Calculated properties

* Sc6InN7 (C2/m), neutral In-on-Sc antisite (site 3 of 3), 28-atom cell: HSE calculated widest DOS gap near the Fermi level E_F 1.767 eV, calculated HOMO-LUMO gap 1.767 eV
* K2PtS2 (C2/m, #12): HSEsol calculated widest DOS gap near the Fermi level E_F 2.452 eV, calculated HOMO-LUMO gap 2.452 eV
* GaAl5As6 (Cm, #8), Si at the As position (SiAs) (site 2 of 6), sublattice concentration 1/18: HSE calculated widest DOS gap near the Fermi level E_F 1.417 eV, calculated HOMO-LUMO gap 0.000 eV, largest single-site spin moment (m_max) 0.080 μB
* Sc2GaN3 (Immm, #71), O at the N position (ON) (site 1 of 2), sublattice concentration 1/15: PW91 calculated widest DOS gap near the Fermi level E_F 0.991 eV, calculated HOMO-LUMO gap 0.000 eV
* vacancy-ordered double perovskite Cs2TiCl6, Br at the Cl position (BrCl), sublattice concentration 1/24: GGA-PBEsol calculated widest DOS gap near the Fermi level E_F 2.047 eV, calculated HOMO-LUMO gap 2.047 eV [experiment: Cs2TiCl6 (Fm-3m): optical gap = 2.54 eV (film, optical absorption onset)]
* MoSSe (P-6m2, #187), Nb at the Mo position (NbMo) (next to 6 S), sublattice concentration 1/8: LDA calculated widest DOS gap near the Fermi level E_F 0.579 eV, calculated HOMO-LUMO gap 0.000 eV [experiment: MoSSe (P3m1): optical gap = 1.78 eV (film, 1 layer, 0 K, photoluminescence of the neutral exciton)]
* beta-Ge3N4 (P6_3/m, #176), neutral vacancy on the Ge sublattice (VGe), 28 atoms per supercell: rSCAN calculated widest DOS gap near the Fermi level E_F 0.994 eV, calculated HOMO-LUMO gap 0.037 eV
* Al2TeSe, neutral Se antisite on the Te site (SeTe) in a sheet, 36 atoms per supercell: HSE06@PBE calculated widest DOS gap near the Fermi level E_F 2.551 eV, calculated HOMO-LUMO gap 2.551 eV
* MgHgZnTe3 (P3m1, #156): r²SCAN calculated widest DOS gap near the Fermi level E_F 0.922 eV, calculated HOMO-LUMO gap 0.922 eV
* Li2PNO2 (Cmc2_1, #36), neutral vacancy on the N sublattice (VN), 48 atoms per supercell: PBE+D3 calculated widest DOS gap near the Fermi level E_F 1.887 eV, calculated HOMO-LUMO gap 0.608 eV
* MgZnO2 (P3m1, #156), neutral vacancy on the Mg sublattice (VMg), 36 atoms per supercell: PBE+D3(BJ) calculated widest DOS gap near the Fermi level E_F 2.009 eV, calculated HOMO-LUMO gap 0.000 eV [experiment: Mg0.5Zn0.5O (alloy): band gap = 4.5 eV (film)]
* CdZn3O4 (Cm, #8), neutral vacancy on the O sublattice (VO) (site 5 of 8), 32 atoms per supercell: HSE06+D4 calculated widest DOS gap near the Fermi level E_F 1.198 eV, calculated HOMO-LUMO gap 1.198 eV [experiment: CdZn3O4 (alloy, P63mc): band gap = 2.46 eV (film, near-band-edge luminescence)]
* AlGa2As3 (Cm, #8), neutral Ga antisite on the Al site (GaAl), 36 atoms per supercell: GGA-PBEsol (remark: doubtful: it relaxed to a cell whose proportions differ from the given one's by over 8%) calculated widest DOS gap near the Fermi level E_F 0.787 eV, calculated HOMO-LUMO gap 0.787 eV
* Mg3S2Te (P3m1, #156), Al at the Mg position (AlMg) (next to 1 S and 3 Te), sublattice concentration 1/12: GGA-PBE calculated widest DOS gap near the Fermi level E_F 1.457 eV, calculated HOMO-LUMO gap 0.000 eV
* Cu2ScGaO4 (P-3m1, #164), Cd at the Cu position (CdCu), 12.5% Cd substitution: PBE0 calculated widest DOS gap near the Fermi level E_F 1.673 eV, calculated HOMO-LUMO gap 0.000 eV
* SnSi5C6 (P3m1), neutral Li interstitial, 48-atom cell: mBJ (remark: doubtful) calculated widest DOS gap near the Fermi level E_F 1.378 eV